Computed values

MACE-MPA-0 (machine-learned potential) gives Mg2HgO3 (C2/m) an average volume per atom of 12 Å3/atom.
GGA-PBEsol predicts that orthorhombic SrNiGe₂ (Cmcm, No. 63) (under biaxial strain of -2.4% in the (010) plane) has an average volume per atom of 19 Å3/atom.
r²SCAN gives Cs2S5 (C2/m) an average volume per atom of 30 Å3/atom. In experiments on Cs2S5 (P212121), the volume is 31.99 Å³/atom (diffraction).
MACE-MPA-0 (machine-learned potential) predicts that monoclinic ordered SrTe₀.₈Se₀.₂ (C2/m, No. 12) has an average volume per atom of 37 Å3/atom.
r²SCAN gives 87R-SiC (under uniaxial strain of -0.75% in the [11̄00] direction) an average volume per atom of 10 Å3/atom. In experiments on unstrained SiC (R3m), the volume is 10.36 Å³/atom (diffraction).
MACE-MPA-0 (machine-learned potential) predicts that monoclinic ordered ScZrSe₁.₅S₁.₅ (Pm, No. 6) has an average volume per atom of 23 Å3/atom.
r2SCAN+D3(BJ) predicts that C6H10Se6 (C2) (at 6 GPa) has an average volume per atom of 11 Å3/atom.
GGA-PBEsol predicts that tetragonal Pd₄Cd₃Al (I4/mmm, No. 139) has an average volume per atom of 16 Å3/atom.
r²SCAN predicts that orthorhombic ordered Cd₀.₅Zn₀.₅Se₀.₂₅Te₀.₇₅ (Fmm2, No. 42) (atomic ordering with Fmm2 symmetry) has an average volume per atom of 30 Å3/atom.
GGA-PBEsol predicts that rhombohedral CsInI₃ (R3̄, No. 148) has an average volume per atom of 44 Å3/atom.
GGA-PBEsol gives orthorhombic Ti₅Si (Cmmm, No. 65) (pressurized to 5 GPa) an average volume per atom of 15 Å3/atom.
PET-OMat-S (machine-learned potential) predicts that hexagonal BaSi₂ (P6/mmm, No. 191) has an average volume per atom of 25 Å3/atom. Experiment gives it a volume of 26.87 Å³/atom (diffraction).
mBEEF gives cubic ZnS (Pm3̄m, No. 221) an average volume per atom of 16 Å3/atom. When ZnS (16-layer polytype, P63mc) is measured, the volume is 19.78 Å³/atom (diffraction).
GAM gives orthorhombic Ti₂BiSb₃ (Fmm2, No. 42) (under biaxial strain of -0.5% in the (001) plane) an average volume per atom of 22 Å3/atom.
r²SCAN gives tetragonal La₂RhIn₄Pb₂ (I4/mmm, No. 139) an average volume per atom of 27 Å3/atom.
r²SCAN gives Mg3HfTi2Ag6 (Cmmm) (-2% uniaxial strain along [100]) an average volume per atom of 18 Å3/atom.
r²SCAN gives monoclinic W₁₈O₄₉ (P2/m, No. 10) (under biaxial strain of +1.5% in the (001) plane) an average volume per atom of 13 Å3/atom. Experimentally, unstrained W18O49 (P2/m) has a volume of 13.16 Å³/atom (diffraction).
GGA-PBEsol predicts that tetragonal V₃FeCo₄ (I4/mmm, No. 139) has an average volume per atom of 11 Å3/atom.
GGA-PBEsol predicts that tetragonal ordered Zr₀.₅Ti₃.₅AuAg (I4mm, No. 107) (under biaxial strain of +0.75% in the (001) plane) has an average volume per atom of 17 Å3/atom.
GGA-PBEsol predicts that tetragonal Ru₈Ge (I4/mmm, No. 139) has an average volume per atom of 14 Å3/atom.
GGA-PBEsol gives monoclinic Cd₆S₂SeTe₃ (Cm, No. 8) (under biaxial strain of +1% in the (001) plane) an average volume per atom of 30 Å3/atom.
PET-OMat-S (machine-learned potential) gives tetragonal UAsTe (I4/mmm, No. 139) an average volume per atom of 25 Å3/atom. Experiment gives UAsTe (I4/mmm) a volume of 24.79 Å³/atom (diffraction).
HSE predicts that rhombohedral ordered Mg₀.₅Zn₀.₅La₂Ag (R3̄m, No. 166) has an average volume per atom of 29 Å3/atom.
r2SCAN+rVV10 gives trigonal MnPdPtO₆ (P312, No. 149) an average volume per atom of 11 Å3/atom.